Simulation summary

- Li2CdTe2 (P21/m), at 1 GPa: DFT-HSE06 calculated minimum direct band gap 1.534 eV
- Be2 Hg1 Se5 Zn2 (No. 160), uniaxial [11-20] strain of +1.5%: LAK calculated minimum direct band gap 1.324 eV
- Pt1 S8 Ti3 (No. 166), under biaxial strain of +1.5% in the (0001) plane: evGW@r2SCAN calculated minimum direct band gap 1.379 eV
- F6 Pb1 Rb1 Rh1 (No. 216): HSEsol calculated minimum direct band gap 3.890 eV
- Sn3PtSSe7 (Cm): rVV10 (remark: doubtful: the gap is so narrow that the bands may be crossed or inverted) calculated minimum direct band gap 0.398 eV
- C7H4I2O (No. 4): vdW-DF3-opt1 calculated minimum direct band gap 1.802 eV
- F6 Na8 S1 (No. 148): DFT-r2SCAN calculated minimum direct band gap 3.531 eV
- Pb3 S1 Se1 Te1 (No. 44), at the lattice parameters of Sn3SSeTe: BLYP calculated minimum direct band gap 0.552 eV
- ScGa3N4 (P-43m), on the lattice of ScAl3N4: AM05 calculated minimum direct band gap 2.973 eV
- PbTa2O2F8 (P-1), on the lattice of PbV2O2F8: DFT-PBEsol calculated minimum direct band gap 4.074 eV
- trirutile Li2TiF6, at 6 gigapascals: GW (G0W0@HSE06) calculated minimum direct band gap 9.603 eV
- As1 Na6 P1 S8 (No. 6), uniaxial [001] strain of +1%: SG4 calculated minimum direct band gap 2.226 eV
- Zn8SeTe7 (Pmm2), +1.2% shear strain between [100] and [001]: DFT-PBEsol calculated minimum direct band gap 1.006 eV
- K1 Li1 O4 S1 (No. 82): DFT-HSE06 calculated minimum direct band gap 7.150 eV
- Pt4 S3 Se7 Sn1 (No. 156): DFT (LDA) (remark: doubtful: the gap is so narrow that the bands may be crossed or inverted) calculated minimum direct band gap 0.507 eV
- Cd1 S1 (No. 136): DFT-HSE06 calculated minimum direct band gap 2.359 eV [experimental value: Cd1 S1 (wurtzite, P63mc): band gap = 2.42 eV (at Γ)]
- Rb2 Se1 Te1 Tl2 (No. 15): r2SCANh calculated minimum direct band gap 1.360 eV
- LaY3Ge2Mo2O16 (C2): DFT-HSE06 calculated minimum direct band gap 3.736 eV
- Ca1 Pb2 Se1 Te2 (No. 71): RS-DDH calculated minimum direct band gap 1.541 eV
- C7H3ClN2O2 (No. 2): DD-RSH-CAM calculated minimum direct band gap 5.816 eV
- O6 Si2 Zr1 (No. 5): DFT (LDA) calculated minimum direct band gap 5.434 eV
- O1 Zn1 (No. 156): DFT-HSE06 calculated minimum direct band gap 2.417 eV, median of the optical transition energies 10.13 eV [experimental value: O1 Zn1 (P63mc): band gap = 3.37 eV (powder, 10 K, photoluminescence)]
- In3 La2 S6 Y1 (No. 12), under biaxial strain of +0.75% in the (010) plane: HSE12 calculated minimum direct band gap 2.504 eV
- C5H4As2O3Se2 (No. 2), at 2 gigapascals: evGW0@PBEsol calculated minimum direct band gap 2.866 eV
- Ca4 Li1 Nb2 O12 Ta1 (No. 139): evGW@r2SCAN calculated minimum direct band gap 5.097 eV
- C1 Cl2 Lu2 (No. 164), at the lattice parameters of Sc2CCl2: HISS calculated minimum direct band gap 1.853 eV, hole effective mass (harmonic mean over directions) 0.891 m_e
- Cl1 Ge1 H2 I1 (No. 33), at 6 gigapascals: r2SCAN+D3(BJ) calculated minimum direct band gap 3.486 eV
- C4H12F4O2Se2Sn2 (No. 2): HSE06+D3(BJ) calculated minimum direct band gap 5.010 eV, hole effective mass (harmonic mean over directions) 2.153 m_e
- Cs3PO2S2 (Imm2): DSH calculated minimum direct band gap 5.648 eV
- Ag1 O2 Rb5 S1 (No. 123): DD-r2SCANH calculated minimum direct band gap 3.852 eV
- Mg1 Pb2 S2 Se2 Sn1 (No. 6), at the lattice parameters of Pb2CdSnSe2S2: N12-SX calculated minimum direct band gap 0.213 eV
- Cd3 Mg3 Se2 Te4 (No. 156): DFT (LDA) calculated minimum direct band gap 0.869 eV